Computed values

According to HSEsol, CuPS (space group Cm) has a calculated lowest direct bandgap of 1.03 eV, a ρ of 3.85 g cm⁻³ and a decomposition energy (negative if stable) of 61 meV per atom.
According to DFT (PBE), tetragonal iridium lead boride Ir4PbB4 (space group P4_2/n, tetragonal) has a ρ of 14.23 g cm⁻³, a decomposition energy (negative if stable) of 56 meV per atom, a crystal binding energy relative to isolated atoms of 6.50 eV/atom and a DOS at EF of 0.35 per eV per atom.
According to hybrid DFT (HSE06), K3WOHS4 (space group Pmn21) has a calculated band gap Eg of 3.27 eV.
At the DFT (PBE) level, tetragonal B2CCu2S2 (space group I4/m, tetragonal) (NSP calculation) shows a V/N of 15.4 Å³/atom.
At the r²SCAN+U level, tetragonal calcium copper cobalt oxide Ca2CuCoO4 (space group P4/mmm, tetragonal) shows a V/N of 11.8 Å³/atom.
At the r²SCAN+rVV10 level, kyawthuite (bismuth antimonate) shows a V/N of 12.9 Å³/atom. When it is measured, the volume is 12.86 Å³/atom (293 K, diffraction).
At the DFT (PBE) level, RbClO4 (space group F-43m) shows a magnetic moment per atom of 0.00 μB per atom.
At the DFT (PBEsol) level, PbHgF6 (space group I4122) shows a V/N of 13.0 Å³/atom.
According to DFT (PBE), CrTiS2 (space group P-3m1) has a ρ of 4.59 g cm⁻³, a decomposition energy (negative if stable) of 103 meV per atom, a crystal binding energy relative to isolated atoms of 4.86 eV/atom and a DOS at EF of 0.55 per eV per atom.
According to DFT (r2SCAN), rhombohedral V-Re-Rh compound V2ReRh9 (space group R3m, rhombohedral) has a shear elastic modulus of 149.9 GPa and a Young's modulus E of 384 GPa.
At the the learned potential PET-MAD, at its own relaxed structure and not DFT's level, cubic Li-Ca-Pt-Sn compound LiCaPtSn (space group F-43m, cubic) shows a MLIP-relaxed volume of 19.24 Å³/atom, a formation energy E_f from a purely MLIP-based relaxation of -0.771 eV/atom and a ML-potential energy above competing phases at the potential's own optimised structure of 55 meV per atom.
According to r²SCAN+rVV10, orthorhombic barium lanthanum silver sulfide BaLaAgS3 (space group Cmcm, orthorhombic) has a magnetic moment per atom of 0.00 μB per atom.
According to DFT (PBE), cubic tantalum iridium boride Ta2Ir6B (space group Fm-3m, cubic) has a calculated band gap Eg of 0.00 eV.
According to DFT (r2SCAN), orthorhombic Mn2SSe3Sn (space group Amm2, orthorhombic) has a ρ of 5.32 g cm⁻³ and a crystal binding energy relative to isolated atoms of 3.63 eV/atom.
At the DFT (r2SCAN) level, LiLaSnP2 (space group R3m) shows a heat of formation of -0.95 eV/atom.
At the r²SCAN+U level, monoclinic calcium manganese scandium oxide Ca3Mn4Sc2O11 (space group C2/m, monoclinic) shows a V/N of 11.5 Å³/atom.
According to r²SCAN linear response, mean field, hexagonal barium cobalt oxide BaCo3O6 (space group P6_3/m, hexagonal) (transition: Néel) has a mean-field Néel temperature T_N from linear-response theory of 89 K.
According to DFT (PBE), tetragonal Rh-Sn compound Rh3Sn (space group I4/mmm, tetragonal) has a ρ of 11.45 g cm⁻³, a decomposition energy (negative if stable) of 17 meV per atom, a crystal binding energy relative to isolated atoms of 5.33 eV/atom and a DOS at EF of 1.58 per eV per atom.
According to DFT (r2SCAN), orthorhombic AlLi2Na3O8Si2 (space group Cmce, orthorhombic) has a V/N of 11.4 Å³/atom.
According to DFT (r2SCAN), rhombohedral EuO7P2Rb (space group R3m, rhombohedral) has a ρ of 3.59 g cm⁻³, a decomposition energy (negative if stable) of 30 meV per atom and a crystal binding energy relative to isolated atoms of 5.39 eV/atom.
According to r²SCAN+U, monoclinic titanium technetium oxide TiTcO4 (space group P2_1/c, monoclinic) has a V/N of 10.7 Å³/atom.
At the DFT (PBE) level, Ir4ZnB3 (space group Pmmm) shows a ρ of 15.37 g cm⁻³, a decomposition energy (negative if stable) of -19 meV per atom, a crystal binding energy relative to isolated atoms of 6.41 eV/atom and a DOS at EF of 0.30 per eV per atom.
According to r²SCAN, averaged at 300 K, orthorhombic Ca2FP (space group Pmmn, orthorhombic) has a ⟨mh*⟩ of 0.46 m₀.
According to DFT (r2SCAN), tetragonal calcium neptunium tin nitride Ca2NpSnN (space group P4/mmm, tetragonal) has a largest atomic magnetic moment of 3.38 μB.
According to r²SCAN+rVV10, tetragonal N2TeZr2 (space group I4/mmm, tetragonal) has a magnetic moment per atom of 0.00 μB per atom.
According to DFT (r2SCAN), hexagonal zirconium beryllium phosphide ZrBeP (space group P6_3/mmc, hexagonal) (NSP calculation) has a shear elastic modulus of 91 GPa and a Young's modulus E of 227 GPa.
According to DFT (r2SCAN), YTh2HO5 (space group P3m1) has a heat of formation of -3.61 eV/atom.
According to DFT (r2SCAN), monoclinic lithium manganese hydride Li3MnH5 (space group Cm, monoclinic) has a calculated band gap Eg of 1.12 eV.
At the DFT (PBE) level, monoclinic copper hafnium telluride Cu2HfTe3 (space group C2/m, monoclinic) shows a V/N of 25.4 Å³/atom. In the lab, Cu2HfTe3 (C2/m) shows a volume of 24.42 Å³/atom (diffraction).
At the DFT (r2SCAN) level, Rh3Zn (space group Pm-3n) shows a heat of formation of 0.06 eV/atom.
At the r²SCAN+rVV10 level, triclinic CdO4SbTl3 (space group P-1, triclinic) shows a heat of formation of -0.93 eV/atom.
At the DFT (r2SCAN) level, tetragonal sodium barium zinc arsenide NaBaZn3As3 (space group P4/nmm, tetragonal) shows a V/N of 22.0 Å³/atom.